[GGA-PBE] WTa5N6 (C2/m): ⟨d⟩ from the Ta site to its 6 NNs = 2.236 Å
[GGA-PBE] K5Cl4I (P4/mmm) (remark: without LO-TO splitting): highest-frequency Γ mode without LO–TO splitting = 183 cm^-1
[PET-MAD-S 1.6 (machine-learned potential)] GeSi3 (Fmm2), +2% biaxial strain in the (100) plane: strain energy = 8.513 meV atom⁻¹, mean biaxial stress (tension positive) = 3.060 GPa
[HSE06@PBE] In3AlO6 (R3), -0.8% biaxial strain in the (0001) plane: computed direct band gap = 3.696 eV
[GGA-PBEsol] Hg6SSe5 (P3m1) (remark: doubtful: it includes the strain energy of another functional's geometry): enthalpy of formation = -0.16 eV per atom
[PBE+D4] rock-salt sodium fluoride: cell volume per atom = 13.0 Å3/atom; vs measured: volume 12.49 Å³/atom (341 K, diffraction)
[GGA-PBE] TaMo2 (Fmmm): bulk modulus = 239 GPa
[PET-MAD-S 1.6 (machine-learned potential)] ScAlN2 (P3m1), on the lattice of GaAlN2 (remark: without LO-TO splitting): highest-frequency Γ mode without LO–TO splitting = 896 cm^-1
[GGA-PBE] wurtzite gallium nitride, +2.4% biaxial strain in the (0001) plane: strain component in the direction normal to (0001) = -1.041 %
[PBE+D3] In4Al3P3As4 (R3m): computed band-gap energy = 0.50 eV
[GGA-PBEsol] KLaSn2O6 (Pmm2) (remark: doubtful: it includes the strain energy of another functional's geometry): enthalpy of formation = -2.21 eV per atom
[GGA-PBE] Hf4ZrS10, sheet: CBM depth below vacuum = 5.22 eV
[DFT-LDA] tungsten digermanide (I4/mmm), on the lattice of WSi2: N(E) within ~0.2 eV of EF = 0.205 states/eV per atom, average vF = 4.837 10⁵ m/s
[GW (G0W0@PBE)] Ga2Al2P3As (Amm2), +3.6% shear strain between [001] and [010]: computed direct band gap = 1.983 eV
[PET-OMat-S (machine-learned potential)] rock-salt ScS (Fm-3m) (remark: without LO-TO splitting): highest-frequency Γ mode without LO–TO splitting = 304 cm^-1
[GGA-PBEsol] D022 titanium trialuminide: lowest ω_opt(Γ) (< 0 if imaginary) = 202.5 cm^-1
[PET-OMAD-S (machine-learned potential)] InGaAsSb (Pmm2), +1.5% biaxial strain in the (001) plane: cell volume per atom = 28.8 Å3/atom
[MACE-MPA-0+D3(BJ) (machine-learned potential)] Sc2BiAlO6 (R3): bulk modulus = 160 GPa
[SevenNet-0 (machine-learned potential)] TiTa (Cmmm), +3% biaxial strain in the (001) plane: cell volume per atom = 17.9 Å3/atom
[PET-MAD-S 1.6 (machine-learned potential)] ZrTiSi2 (Pmn2_1): enthalpy of formation = -0.88 eV per atom
[r²SCAN] PbSi3CGe3 (R3m): cell volume per atom = 20.1 Å3/atom
[HSE06@PBE] BiIn2GaS6 (R3): computed direct band gap = 2.120 eV
[GGA-PBE] Y3CeO4 (Amm2), at 15 GPa: cell volume per atom = 16.9 Å3/atom
[GGA-PBE] VSeTe, sheet, +1% uniaxial strain along a shortest lattice vector: largest on-site spin moment = 1.065 μB, strain energy = 0.649 meV atom⁻¹, in-plane uniaxial stress (+ tensile, − compressive) = 0.633 N/m